Formula & Symmetry & Case & Theory & Remark & Calculated band gap [eV] & experiment \\
\hline
TlSe-type TlInS2 & I4/mcm & - & mBJ & - & 1.7 & TlInS2 (layered, C2/c): band gap = 2.28 eV (fundamental absorption edge) \\
InAlPAs & Pmn21 & - & DFT (PBE) & - & 0.7 & - \\
cubic perovskite PbSnO3 & - & - & GW (G0W0 from PBE) & - & 2.2 & PbSnO3 (Fd-3m): band gap = 2.8 eV (powder, UV-vis diffuse reflectance) \\
Mn2IrCo & C2/m & at 2.5 GPa & DFT-LDA & not the ground state & 0.0 & - \\
SnGeSiO6 & Cc & - & HSE06@PBE & - & 4.6 & - \\
cubic BaCl2 & Fm-3m & - & PBE0@PBE & - & 7.7 & - \\
wurtzite AlSb & P6_3mc & - & GW (G0W0 from PBEsol) & - & 1.6 & AlSb (F-43m): band gap = 1.6 eV (300 K) \\
Mo3VS4Se4 & P3m1 & - & r2SCAN+rVV10 & - & 0.0 & - \\
Nb2Se2STe & - & nanosheet, -1% uniaxial strain in its plane, at right angles to a shortest lattice vector & DFT (PBEsol) & - & 0.0 & - \\
BaPbHf2O6 & I-42m & - & HSE06@PBE & - & 4.6 & - \\
In3AlP3As & Aem2 & -0.5% uniaxial strain along [010] & DFT (PBEsol) & - & 0.8 & - \\
Ag6InSn & Pmm2 & - & r2SCAN meta-GGA & - & 0.0 & - \\
rutile GeO2 & - & - & HSE06@PBE & - & 3.8 & band gap = 4.68 eV (rutile, 10 K, optical absorption) \\
MnFe2 & P-3m1 & +0.75% biaxial strain in the (10-10) plane & DFT (PBEsol) & - & 0.0 & - \\
PtSSe & - & nanosheet, -2% biaxial strain in its plane & DFT (PBEsol) & - & 1.5 & - \\
GeSiO4 & Ima2 & at 6 GPa & HSE06@PBE & - & 6.0 & - \\